Formula & Space group & measured & Method & Remark & Result \\
\hline
ClCrSe & No. 216 & - & GGA-PBE & - & computed smallest valence-to-conduction band separation at the same k-point 1.08 eV \\
PtSnTm & No. 189 & - & r²SCAN & - & calculated density 12.72 g/cc; density of states at the Fermi level 0.285 per eV per atom \\
CuI$_6$Nb & No. 2 & - & r2SCAN+rVV10 & - & computed E$_g$ 0.30 eV \\
calcium titanium silicate & No. 67 & CaTiSiO5 (P21/c): volume = 11.43 Å³/atom (diffraction) & r²SCAN & - & atomic volume 13.3 A^3/atom \\
Ge$_2$LiRh$_2$ & No. 127 & - & r²SCAN & - & ΔE$_f$ -0.53 eV atom⁻¹ \\
Co$_2$MnSc & No. 156 & - & r²SCAN & - & calculated density 6.48 g/cc; cohesion energy 4.40 eV atom⁻¹; density of states at the Fermi level 0.55 per eV per atom \\
Ni$_3$O$_4$Rb$_2$ & No. 70 & - & r2SCAN+rVV10 & - & net spin moment 0.00 μB/atom \\
ScSbO3 & R-3 & - & optB86b-vdW & - & atomic volume 16.1 A^3/atom \\
P$_2$SrZn$_2$ & No. 164 & - & LAK & - & atomic volume 21.2 A^3/atom \\
ordered In$_{0.5}$Ga$_{0.5}$Te & No. 12 & - & r2SCANh & - & computed smallest valence-to-conduction band separation at the same k-point 1.19 eV; calculated density 5.30 g/cc \\
Br$_6$Tl$_2$W & No. 87 & - & r2SCAN+rVV10 & - & calculated density 6.56 g/cc; signed distance to the hull of all other phases (positive above) -31 meV per atom; cohesion energy 3.21 eV atom⁻¹ \\
YHfSn & Pnma & - & r²SCAN & - & calculated density 8.28 g/cc; cohesion energy 5.12 eV atom⁻¹; density of states at the Fermi level 0.62 per eV per atom \\
NiPt$_3$S$_4$ & No. 84 & - & r²SCAN & - & atomic volume 16.6 A^3/atom \\
B$_2$PtTcTi$_4$ & No. 140 & - & r²SCAN & - & ΔE$_f$ -0.84 eV atom⁻¹ \\
iron monoboride & No. 141 & FeB (FeB type, Pnma): saturation moment per atom = 0.56 μB (bulk magnetic measurements); FeB (Pnma): ordered moment = 1.1 μB (for Fe, 4 K, magnetisation) & GGA-PBE & - & largest atomic magnetic moment 1.38 μ_B; spontaneous magnetization 0.99 T; abs((N_↑ − N_↓)/(N_↑ + N_↓)) at E$_F$ 72 %; energy by which FM order is favored over the best competing order 7 meV per magnetic atom \\
Cl$_6$CoNb & No. 149 & - & r2SCAN+U & the magnetic order is undecided & net spin moment 0.00 μB/atom \\
calcium metavanadate & No. 12 & - & HSE & - & computed E$_g$ 4.44 eV \\
FeLi$_4$O$_6$Sb & No. 5 & - & r²SCAN & - & computed E$_g$ 1.81 eV \\
RbSbSe$_3$ & No. 2 & - & optB86b-vdW & - & computed smallest valence-to-conduction band separation at the same k-point 0.97 eV \\
F$_8$Li$_2$Ni$_3$ & No. 186 & - & r2SCAN+U & - & atomic volume 10.8 A^3/atom \\
Re3S2Cl5 & I-4 & - & GGA-PBE & - & computed smallest valence-to-conduction band separation at the same k-point 2.09 eV \\
cesium dihydrogen phosphate & No. 4 & - & r2SCAN+rVV10 & - & net spin moment 0.00 μB/atom \\
Ba3MnFe2O9 & P63mc & - & HSE & - & net spin moment 0.33 μB/atom \\
Mn$_3$S$_4$ & No. 12 & - & r²SCAN & - & atomic volume 18.1 A^3/atom \\